Compound, Space group, Case, Functional, Remark, Electron affinity [eV], measured
(0 0 1) rock-salt lead monotelluride surface, -, 16.1 Å thick, WC, -, 3.85, PbTe (Fm-3m): electron affinity = 4.6 eV
ordered W0.25Mo0.75S0.25Se1.75, "Cm, #8", "two-dimensional (2D) nanosheet, 1-layer", HSE06@PBE, doubtful, 3.49, -
In4Ga2Se5S, -, "neutral Se vacancy (site 4 of 5) in a sheet, 36-atom cell", HSE06@PBE, doubtful, 4.66, -
3R-molybdenum(IV) telluride, -, "two-dimensional (2D) nanosheet, N = 3 layers", r2SCAN+rVV10, doubtful, 4.04, "MoTe2 (P63/mmc): electron affinity = 4.14 eV (film, 5.6 nm, UPS valence edge combined with the Tauc gap)"
ScAgBr4, P2/m, "sheet, 2 layers", LDA, -, 4.95, -
SbAs (antimony arsenide), "R3m, #160", "(11-20) surface plane, 14.2 Å thick", r²SCAN, -, 4.62, -
(0 0 1) rock-salt silver monochloride surface, -, 16.3 Å thick, LDA, -, 4.91, AgCl (Fm-3m): electron affinity = 3 eV
(0 1 0) ZrSiN2F2 surface, "Fdd2, #43", 7.4 Å thick, GGA-PBEsol, -, 3.23, -
In5As4Sb, I-4m2, "(100) surface, 4.4 Å film", r²SCAN, -, 3.61, -
Sr2ZrTiO6, I4/m, "(100) surface, 11.4 Å film", LDA, -, 3.57, -
(0001) corundum-type indium sesquioxide surface, "R-3c, #167", 7.4 Å thick, HSE06@PBE, -, 4.95, In2O3 (Ia-3): electron affinity = 4.5 eV
ZrGeO4 (zirconium orthogermanate), "Cmmm, #65", "(0 1 0) surface plane, 13.4 Å thick", GGA-PBEsol, -, 6.13, -
BaZnF4 (barium zinc fluoride), "Cmc21, #36", "(1 1 0) surface plane, 8.0 Å thick", r²SCAN, -, 1.15, -
ordered W0.5Mo0.5S0.5Te1.5, "Cm, #8", "two-dimensional (2D) nanosheet, N = 2 layers", vdW-DF-cx, doubtful, 4.49, -
(11-20) SrGeTeS6 surface, "P312, #149", 12.7 Å thick, GGA-PBEsol, "doubtful: the cells may differ in a second way, such as a distortion that only some of them made, so their differences needn't come from the stated change", 4.70, -
(11-20) CdHgZnS3 surface, "P3m1, #156", 8.2 Å thick, LDA, -, 4.70, -
orthorhombic palladium disulfide, "Pbca, #61", "two-dimensional (2D) nanosheet, N = 4 layers", r²SCAN, -, 4.80, -
(0 1 0) Al2In2BP5 surface, "Cm, #8", 7.7 Å thick, r²SCAN, -, 4.14, -
(1 0 0) Ge3Si2C surface, "Imm2, #44", 3.6 Å thick, LDA, -, 4.39, -
(11-20) CaAl2PbSi surface, "P3m1, #156", 6.5 Å thick, GGA-PBEsol, -, 3.94, -
SnGeBi4S8, C2/m, "sheet, 2 layers", LDA, -, 5.80, -
(11-20) ordered Sn0.5Ge0.5Se0.5Te0.5 surface, "R3m, #160", 8.3 Å thick, GGA-PBE, -, 4.01, -
Bi5SbTe9, "Cm, #8", "two-dimensional (2D) nanosheet, 1-layer", PBE+D3(BJ), -, 4.29, -
diamond cubic Si, Fd-3m, "(111) surface, 15.7 Å film, hydrogen-capped", r²SCAN, -, 3.80, -
(1 0 0) ordered PbSe0.6Te0.4 surface, "C2/m, #12", 6.4 Å thick, LDA, -, 4.13, -
(0 0 1) perovskite sodium magnesium trifluoride surface, "Pnma, #62", 10.7 Å thick, GGA-PBEsol, -, 2.10, -
rutile (titanium(IV) oxide), -, "(1 0 0) surface plane, 6.9 Å thick", GGA-PBE, -, 5.79, "TiO2 (rutile, P42/mnm): electron affinity = 4 eV"
(1 0 0) ScGaO3 surface, "C2/m, #12", 19.0 Å thick, GGA-PBE, -, 3.08, -
SrCaSbI, P4/mmm, "(110) surface, 13.2 Å film", PBE+D3(BJ), -, 3.16, -
(10-10) ordered Ge0.75Si0.25 surface, "P63mc, #186", 13.7 Å thick hydrogen-passivated film, TPSS, -, 3.71, -
ordered Mg0.5Zn0.5Cl2, "C2/m, #12", "two-dimensional (2D) nanosheet, N = 2 layers", LDA, -, 3.85, -
MoAsF, "R3m, #160", "two-dimensional (2D) nanosheet, 1-layer", HSE06, doubtful, 4.30, -